According to rev-vdW-DF2, In3PAs2 in C222 has a mean atomic volume of 28.6 A^3/atom.
According to PET-OMAD-S+D3(BJ) (machine-learned potential), orthorhombic Ga2Al3Sb5 in No. 44 ((100) biaxial strain, ε = -0.75%) has a mean atomic volume of 27.6 A^3/atom.
According to DFT (PBE), BaSnN3 in Pm-3m has a mean atomic volume of 15.8 A^3/atom.
At the DFT (r2SCAN) level, PtGeSTe in R3m shows a mean atomic volume of 20.1 A^3/atom.
According to SevenNet-0 (machine-learned potential), cubic LiAuGa2 in No. 225 has a mean atomic volume of 16.4 A^3/atom.
According to DFT (PBE), orthorhombic Co2SiGe in No. 26 (uniaxial [100] strain of -1.6%) has a mean atomic volume of 12.4 A^3/atom.
At the DFT (r2SCAN) level, tetragonal In2O3 (indium oxide) in No. 115 shows a mean atomic volume of 14.1 A^3/atom. In experiments on In2O3 (R-3c), the volume is 12.61 Å³/atom (diffraction).
According to BLYP, orthorhombic SnSi2O6 in No. 21 has a mean atomic volume of 16.9 A^3/atom.
According to PET-OMat-S (machine-learned potential), cuprite-type silver oxide has a mean atomic volume of 18.6 A^3/atom. As measured, it has a volume of 17.50 Å³/atom (diffraction).
At the DFT (PBEsol) level, hexagonal Ga3PAs2 in No. 186 ((10-10) biaxial strain, ε = +1.6%) shows a mean atomic volume of 22.3 A^3/atom.
At the rev-vdW-DF2 level, trigonal W3MoSe5Te3 in No. 156 shows a mean atomic volume of 22.3 A^3/atom.
At the PET-OMat-S (machine-learned potential) level, orthorhombic CoAg3 in No. 25 (uniaxial [100] strain of +1.5%) shows a mean atomic volume of 16.3 A^3/atom.
At the DFT (PBE) level, ZrWO5 in I4mm (at 6 GPa) shows a mean atomic volume of 18.7 A^3/atom.
At the DFT (PBEsol) level, cubic V6FeNi in No. 200 shows a mean atomic volume of 12.1 A^3/atom.
At the DFT (PBE) level, trigonal Al3PAs2 in No. 156 (uniaxial [11-20] strain of -2%) shows a mean atomic volume of 22.4 A^3/atom.
At the DFT (PBEsol) level, hexagonal KZrPBr2 in No. 187 shows a mean atomic volume of 30.8 A^3/atom.
At the DFT (PBEsol) level, orthorhombic Cd3Cu5 in No. 25 shows a mean atomic volume of 14.6 A^3/atom.
At the rev-vdW-DF2 level, orthorhombic TiNbMo2 in No. 44 ((001) biaxial strain, ε = +1.6%) shows a mean atomic volume of 16.5 A^3/atom.
At the SevenNet-0+D3(BJ) (machine-learned potential) level, orthorhombic Sb2CO5 in No. 44 (at 4.5 GPa) shows a mean atomic volume of 12.3 A^3/atom.
According to DFT (PBEsol), spinel AgIn5S8 has a mean atomic volume of 22.5 A^3/atom.
At the SevenNet-0 (machine-learned potential) level, cubic K2AgGaCl6 in No. 225 shows a mean atomic volume of 26.7 A^3/atom.
According to MACE-MPA-0 (machine-learned potential), rhombohedral YGa3O6 in No. 146 ((0001) biaxial strain, ε = -1%) has a mean atomic volume of 11.0 A^3/atom.
At the PET-OMAD-S+D3(BJ) (machine-learned potential) level, gamma-TeO2 in P212121 (+2.4% uniaxial strain along [100]) (remark: doubtful: it relaxed to a cell whose proportions differ from the given one's by over 8%) shows a mean atomic volume of 13.9 A^3/atom. Measurements on unstrained TeO2 (P212121) find a volume of 15.23 Å³/atom (diffraction).
According to DFT (PBE), orthorhombic ZnGa4 in No. 68 has a mean atomic volume of 18.9 A^3/atom.
At the DFT (PBE) level, CuInO2 in P3m1 (-0.75% biaxial strain in the (0001) plane) shows a mean atomic volume of 14.3 A^3/atom. Experiment gives unstrained CuInO2 (R-3m) a volume of 13.60 Å³/atom (diffraction).
According to vdW-DF-cx, FeMo2 in P-3m1 (P-3m1 order with 67% unlike pairs) has a mean atomic volume of 14.0 A^3/atom.
At the DFT (PBEsol) level, tetragonal Mn2Cu3 in No. 139 (uniaxial [100] strain of +1%) shows a mean atomic volume of 12.3 A^3/atom.
At the DFT (PBEsol) level, tetragonal ZrSe2 (zirconium diselenide) in No. 137 shows a mean atomic volume of 23.3 A^3/atom.
According to MACE-MPA-0+D3(BJ) (machine-learned potential), ZrSiO4 in Ima2 (at 3 GPa) has a mean atomic volume of 18.5 A^3/atom. Experiment gives ZrSiO4 (I41/amd) at ambient pressure a volume of 10.97 Å³/atom (diffraction).
According to DFT (PBE), Ru4Fe2AlB2 in P4/mmm has a mean atomic volume of 11.6 A^3/atom.
At the CHGNet 0.3.0 (machine-learned potential) level, monoclinic MgZnSiO4 in No. 12 shows a mean atomic volume of 10.9 A^3/atom.
According to PET-OMat-S (machine-learned potential), cubic Ni2AgSn in No. 225 ((111) biaxial strain, ε = +1.6%) has a mean atomic volume of 15.0 A^3/atom.